With rVV10, we obtain for MoWS4 (Cmm2) a calculated Eg (direct) of 1.586 eV. When MoWS4 (alloy, P63/mmc) is measured, the smallest direct gap is 1.85 eV (photoluminescence).